sinhalite (MgAlBO4): calculated and measured properties

Density: calculated: PBE0 3.46 g/cm³; derived from the RPA on the volume (on r²SCAN's orbitals) 3.445 g/cm³; r²SCAN+rVV10 3.48 g/cm³; DFT-r2SCAN 3.46 g/cm³; DFT-HSE06 3.46 g/cm³ | expt.: 3.48 g/cm³ (sinhalite, single crystal, natural gem, some iron); 3.5 g/cm³ (sinhalite)
Volume: calculated: DFT-r2SCAN 8.65 Å³/atom; PBE0 8.63 Å³/atom; the RPA on the volume (on r²SCAN's orbitals) 8.68 Å³/atom; DFT-HSE06 8.63 Å³/atom; AFQMC on the volume (with the RPA's size correction) 8.69 Å³/atom; r²SCAN+rVV10 8.59 Å³/atom | expt.: 8.66 Å³/atom (diffraction)